| Crystal | Symmetry | Theory | Remark | Average volume per atom [Å3/atom] | measured |
|---|---|---|---|---|---|
| layered LiCrO2 | R-3m | rigid-ion Morse (force field) | not the ground state | 8.8 | volume = 8.76 Å³/atom (diffraction) |
| PbGe2Te3 | P21/m | PET-OMat-S (machine-learned potential) | - | 31.5 | - |